DFT-HSE06 gives HfPtPdAg (space group I-4m2, no. 119) a calculated E_gap of 0.0 eV.

DFT (LDA) gives CuSiSbS (space group R3m, no. 160) a mean atomic volume of 21 Å3/atom.

PBE0 gives In2AlP2N (space group Cm, no. 8) a calculated lowest direct band-gap energy E_dir of 1.556 eV.

DFT-PBEsol gives Na2InAsIBr5 (space group P1, no. 1) (remark: without LO-TO splitting) an ω_max(Γ) of 175 cm^-1.

r2SCAN+D4 gives Cs2BaCl4 (space group I4/mmm, no. 139) a lowest zone-center optical phonon frequency (negative if imaginary) of -38.67 cm^-1, a relative permittivity εr (electronic contribution, averaged over directions) of 2.301, a mean long-wavelength refractive index of 1.517 and a double refraction (ne − no) of 0.022.

DFT-PBEsol predicts that Ir2PdGa3 (space group P4/mmm) has a bulk modulus B of 208 GPa.

DFT-PBEsol gives BaNi3 (space group R-3m, no. 166) (remark: without LO-TO splitting) an ω_max(Γ) of 273 cm^-1.

DFT-HSE06 gives LaIrNi (space group Imma) a calculated E_gap of 0.0 eV.

DFT-r2SCAN gives Sr2Fe2OSe2F2 (space group I4/mmm, no. 139) a length of lattice vector a of 4.073 Å, a c of 18.73 Å, a crystal density of 5.334 g cm⁻³, a mean nearest-neighbour distance of 2.383 Å, a shortest Sr–X distance (X in the first shell) of 2.478 Å and a longest Sr–X distance (X = first-shell neighbor) of 2.478 Å.

DFT-HSE06 gives CsNa2Bi (space group Pmmn, no. 59) (at 1.5 GPa) (remark: doubtful: the result may have an error that comes from the set-up or the analysis) a lowest zone-center optical phonon frequency (negative if imaginary) of 62.68 cm^-1.

MEAM (force field) predicts that Co4Ni (space group Immm) has an arithmetic mean of the Voigt and Reuss shear moduli of 88.57 GPa, a modulus of elasticity (Hill average) of 231.6 GPa, a ν_VRH of 0.307, a longitudinal wave speed cL in a polycrystal of 5.993 km s⁻¹, a polycrystalline shear wave velocity of 3.160 km s⁻¹ and a Debye temperature from elastic wave velocities of 472.6 K.

DFT-PBEsol predicts that ordered Ta0.5Nb0.5B2 (space group Pmmm, no. 47) (1 + 1 superlattice) has a formation energy per atom of -0.8 eV per atom.

DFT-PBEsol gives La2GaZn2Ge (space group P-6m2, no. 187) a calculated E_gap of 0.0 eV.

DFT-r2SCAN predicts that TlCu3O2 (space group P-3m1, no. 164) (remark: doubtful: it relaxed to a cell whose proportions differ from the given one's by over 8%) has a formation energy per atom of -0.5 eV per atom.

AM05 predicts that ZrCo3Si2 (space group P6/mmm) has an electronic density of states near the Fermi level (within about 0.2 eV) of 0.610 states/eV per atom.

DFT-HSE06 gives VPd2Au (space group P4/mmm) (+0.75% uniaxial strain along [100]) a calculated E_gap of 0.0 eV.

MACE-MPA-0 (machine-learned potential) predicts that Ca2BiSbO6 (space group R-3, no. 148) has a bulk modulus B of 120 GPa.

DFT-PBEsol gives MgZn2Ge3As6 (space group C2, no. 5) a lowest zone-center optical phonon frequency (negative if imaginary) of 62.71 cm^-1.

DFT-PBEsol predicts that FePt2Sb (space group I4/mmm, no. 139) has a calculated E_gap of 0.0 eV.

DFT-PBEsol predicts that Ti6AgSn2 (space group P-62m, no. 189) has an elastic tensor component C33 of 135.5 GPa, an elastic tensor component C44 of 72.26 GPa, a ν_VRH of 0.335, a longitudinal wave speed cL in a polycrystal of 5.316 km s⁻¹, a polycrystalline shear wave velocity of 2.650 km s⁻¹ and a Debye temperature from elastic wave velocities of 338.3 K.

In experiments on Ag2CdSiS4 (Pmn21), a = 7.957 Å (single crystal, 294 K, single-crystal X-ray diffraction, on the paper's own axes). DFT-HSE06 predicts that Ag2CdSiS4 (space group Pmn21) has a length of lattice vector a of 7.696 Å, a unit cell dimension b of 7.078 Å, a c of 6.613 Å, a crystal density of 4.467 g cm⁻³, a mean nearest-neighbour distance of 2.286 Å and a shortest Si–X distance (X in the first shell) of 2.127 Å.

WC gives Sr2AgP (space group R-3m, no. 166) a calculated E_gap of 0.6 eV.

DFT-r2SCAN gives Cs2LiWF6 (space group Fm-3m, no. 225) a mean atomic volume of 16 Å3/atom.

DFT-PBEsol predicts that CrGaNb2O8 (space group C2/m, no. 12) (remark: doubtful) has a hole effective mass mh* harmonically averaged over directions of 4.639 m_e.